DFT results

r2SCAN+U run on tetragonal LiTiVO4 (P41) finished: formation enthalpy = -2.85 eV per atom
HSE run on monoclinic AgBr (silver(I) bromide) (C2/m) finished: formation enthalpy = -0.47 eV per atom [experimental value: AgBr (Fm-3m): formation enthalpy -100.4 kJ/mol (298.15 K)]
GGA-PBE run on Cs3LiPb4 (R3m) finished: formation enthalpy = -0.20 eV per atom
r²SCAN run on orthorhombic KTiCl3 (Pnma) finished: formation enthalpy = -2.00 eV per atom
r²SCAN run on La2CoNiI (P-6m2) finished: formation enthalpy = -0.67 eV per atom
r²SCAN run on tetragonal Hf2N2Te (I4/mmm) finished: formation enthalpy = -1.54 eV per atom
optB86b-vdW run on orthorhombic SnBrCl (Amm2) finished: formation enthalpy = -0.98 eV per atom
r2SCAN+U run on tetragonal Cd4CoI10 (I-4) finished: formation enthalpy = -0.62 eV per atom
r2SCAN+rVV10 run on monoclinic Ca2HgWO6 (P21/c) finished: formation enthalpy = -2.46 eV per atom
r²SCAN run on trigonal Ni2TeO6 (P312) finished: formation enthalpy = -1.03 eV per atom
GGA-PBE run on hexagonal TlAgTe (P-62m) finished: formation enthalpy = -0.15 eV per atom [experimental value: TlAgTe (Pnma): formation enthalpy -64 kJ/mol (at 298 K, by electromotive force measurements)]
r²SCAN run on cubic LiPaF6 (Fm-3m) finished: formation enthalpy = -3.82 eV per atom
r²SCAN run on NaNbO3 (R-3c) finished: formation enthalpy = -2.73 eV per atom [experimental value: NaNbO3 (orthorhombic perovskite, Pbcm): formation enthalpy -1299 kJ/mol (powder, 298 K, oxide melt solution calorimetry with thermochemical cycle)]
r²SCAN run on tetragonal Cs2AgCuCl5 (P4/mmm) finished: formation enthalpy = -1.44 eV per atom
r2SCAN+U run on Na3Fe5O9 (C2/c) finished: formation enthalpy = -1.76 eV per atom
r2SCAN+U run on Cs2KCo2O5 (Cm) finished: formation enthalpy = -1.37 eV per atom